We ran PBEsol+D3 on a 2D sheet of ordered SnS1.5Se0.5 (Cm) (2 layers thick) (remark: doubtful) and found that its CBM depth below vacuum is 5.38 eV.
We ran DFT-HSE06 on Ba on the La site (Ba_La) in La2Ir2Cu (C2/m) (1 in every 12 substituted) and found that its ΔE_sub is 1.51 eV.
When Mg substituting for Na (site 1 of 2) in Na2PbCdCl6 (R3) (1 in 8) is calculated with DFT (LDA) (remark: doubtful: it includes the strain energy of another functional's geometry), the ΔE_sub is 1.17 eV.
When MoIr5Al4 (P4/mmm) is calculated with DFT-PBEsol (remark: doubtful), the density of electronic states g(E) within roughly 0.4 eV on either side of the Fermi level is 0.285 states/eV per atom.
When Zr4NiCu(101) surface (P4/mcc) (8.0 Å thick) is calculated with PET-OMat-S (machine-learned potential), the surface energy per unit area is 1.58 J/m^2.
When Re3Cl8F (P1) (near pair) is calculated with rVV10 (remark: doubtful: it relaxed to a cell whose proportions differ from the given one's by over 8%), the pair association energy (negative favors association) is -0.397 eV.
We ran DFT-HSE06 on HfSiC2(010) surface (Pmc2_1) (6.2 Å thick) and found that its surface energy per unit area is 2.15 J/m^2.
When strontium metaniobate (P2_1/c) is calculated with RS-DDH, the calculated widest DOS gap near the Fermi level EF is 4.911 eV and the calculated HOMO-LUMO gap is 4.911 eV. Measurements on it find a band gap of 4.18 eV (powder, UV-vis diffuse reflectance absorption edge).
We ran BLYP on a neutral Bi monovacancy (V_Bi) in Ba2CuBiO6 (I4/mmm) (relative to the pure elements, supercell of 40 atoms) (remark: doubtful: it includes the strain energy of another functional's geometry) and found that its formation energy is 5.85 eV.
When ordered Zr0.5Ti0.5NbN2 (P3m1) is calculated with DFT-r2SCAN, the cell parameter a is 3.014 Å and the c lattice constant is 10.88 Å.
We ran LAK on Rh2SnPb3 (Fmm2) and found that its density of electronic states g(E) within roughly 0.4 eV on either side of the Fermi level is 0.497 states/eV per atom.
When ScTlGeCl6(11-20) surface (P312) (10.0 Å thick) is calculated with DFT (LDA), the CBM depth below vacuum is 3.72 eV.
We ran DFT-HSE06 on C on the S site (C_S) in chalcopyrite copper thiogallate (1 in every 16 substituted) (remark: doubtful: it includes the strain energy of another functional's geometry) and found that its ΔE_sub is 4.81 eV.
We ran r2SCAN+rVV10 on Sb on the P site (Sb_P) (next to 4 In) in In3Ga4P4As3 (R3m) (1 in every 12 substituted) and found that its ΔE_sub is 0.91 eV.
We ran OFR2 on a neutral W monovacancy (V_W) in SrW4O12 (Im-3m) (34 atoms per supercell) and found that its density of electronic states g(E) within roughly 0.4 eV on either side of the Fermi level is 0.350 states/eV per atom.
When MgCdZnSe3 (Imm2) is calculated with PET-OMat-S (machine-learned potential), the V/N is 26.7 Å³ per atom.
When Mn3P (Cmcm) is calculated with DFT-PBEsol (remark: not the ground state), the density of electronic states g(E) within roughly 0.2 eV on either side of the Fermi level is 0.888 states/eV per atom, the DOS spin polarization near EF is -19.93 % and the maximum local spin moment is 1.764 μB.
When Bi on the Sn site (Bi_Sn) in Au4Sn3 (I-43d) (1 in every 12 substituted) is calculated with DFT-HSE06, the ΔE_sub is 0.04 eV.
When BaSn2Te3 (C2/c) is calculated with DFT-PBEsol, the V/N is 35.1 Å³ per atom.
We ran DFT-PBEsol on Fe substituting for Ni in ScNi4Cd (F-43m) (1 in 16) and found that its ΔE_sub is 0.60 eV.
When Ba3Hg10In (C2/m) is calculated with HSE12s, the density of electronic states g(E) within roughly 0.4 eV on either side of the Fermi level is 0.443 states/eV per atom.
When Mo on the vanadium site (Mo_V) in A15 V3Pt (1 in every 24 substituted) is calculated with SG4, the density of electronic states g(E) within roughly 0.4 eV on either side of the Fermi level is 1.228 states/eV per atom.
When Cu4BeZnGe2Se6Te2 (Pm) is calculated with DFT-r2SCAN, the V/N is 22.4 Å³ per atom.
We ran optPBE-vdW on BaPd2Ga (R-3m) and found that its density of electronic states g(E) within roughly 0.2 eV on either side of the Fermi level is 0.475 states/eV per atom and its Fermi velocity averaged over the Fermi surface is 5.166 10⁵ m/s.